Simulation summary

Calculations on MoSe$_8$TiZr$_2$ (C2/m, monoclinic) with rVV10 yield a ΔH$_f$ of -0.97 eV per atom.
Calculations on SrNi4O8 (R-3m) with DFT-r2SCAN yield a ΔH$_f$ of -1.38 eV per atom.
Calculations on a 2D slab of Nb$_2$S$_8$SnTi (Cm, monoclinic) (1-layer) with r2SCAN+D3(BJ) yield a ΔH$_f$ of -1.05 eV per atom.
Calculations on CuHgInTe$_3$ (Cm, monoclinic) with DFT-r2SCAN yield a ΔH$_f$ of -0.31 eV per atom.
Calculations on AsO$_8$VY$_2$ (I$\bar{4}$, tetragonal) with AM05 (remark: doubtful: it includes the strain energy of another functional's geometry) yield a ΔH$_f$ of -2.67 eV per atom.
With r2SCAN+rVV10, we obtain for Al$_3$Cu$_2$Ru (P4/mmm, tetragonal) a ΔH$_f$ of -0.46 eV per atom.
With DFT-HSE06, we obtain for HfTa5Ag2 (P-4m2) (remark: doubtful: it includes the strain energy of another functional's geometry) a ΔH$_f$ of 0.26 eV per atom.
Calculations on zinc orthotitanate (Zn$_2$TiO$_4$) (P4$_3$22, tetragonal) with DFT-HSE06 yield a ΔH$_f$ of -2.25 eV per atom. Experimentally, Zn2TiO4 (P4322) has a formation enthalpy of -1649.8 kJ/mol, or -2.4427 eV/atom (tetragonal, 298 K).
Calculations on La$_2$Sb (Pnma, orthorhombic) with vdW-DF3-opt2 (remark: doubtful: it includes the strain energy of another functional's geometry) yield a ΔH$_f$ of -0.85 eV per atom. In experiments on La2Sb (I4/mmm), the formation enthalpy is -293.8 kJ/mol (300 K, direct-reaction isoperibol calorimetry).
Calculations on Ga$_2$Sc$_2$Zr (P4/mbm, tetragonal) with DFT (LDA) (remark: doubtful: it includes the strain energy of another functional's geometry) yield a ΔH$_f$ of -0.53 eV per atom.
Calculations on Mg$_3$Rh$_4$V (R$\bar{3}$m, rhombohedral) with rev-vdW-DF2 (remark: doubtful: it includes the strain energy of another functional's geometry) yield a ΔH$_f$ of -0.26 eV per atom.
With r2SCAN+SOC, we obtain for BiHfZr (I4mm, tetragonal) (remark: doubtful: it includes the strain energy of another functional's geometry) a ΔH$_f$ of -0.23 eV per atom.